Calculated properties

Compound	Space group	Case	Functional	Result	experimental value
B₄NaNi₄Y	C2	-	DFT (r2SCAN)	formation energy from the elements -0.35 eV atom⁻¹	-
B₄Sn₂Ti₃	P6̄m2	-	DFT (PBE)	magnetic moment per atom 0.00 μ_B/atom	-
O₇Th₂Y₂	R3̄m	-	DFT (r2SCAN)	clamped-ion permittivity ε∞ computed with the r2SCAN functional 4.37	-
F₆NaNiRb₂	I4/mmm	-	r²SCAN+U	formation energy from the elements -2.67 eV atom⁻¹	-
Li₇Pb₂	P3̄m1	-	DFT (PBE)	volume 18.7 Å³ per atom	volume 18.66 Å³/atom (diffraction)
C₂NbTa	I4₁/amd	-	DFT (r2SCAN)	volume 11.2 Å³ per atom	-
chalcopyrite BeN₂Si	-	-	DFT (PBE)	volume 8.5 Å³ per atom	BeN2Si (Pna21): volume 8.36 Å³/atom (diffraction)
AlLuO₄Sr	I4mm	-	DFT (r2SCAN)	formation energy from the elements -3.39 eV atom⁻¹	-
F₆LiMn₂	P1	-	r²SCAN+U	magnetic moment per atom 0.00 μ_B/atom	-
Ag₃MnO₈V₂	C2/m	-	r²SCAN+U	magnetic moment per atom 0.00 μ_B/atom	-
Be₂Pd	I4/mmm	no spin	DFT (r2SCAN)	K0 161 GPa	-
F₆KSb	Fm3̄m	-	DFT (r2SCAN)	volume 23.2 Å³ per atom	-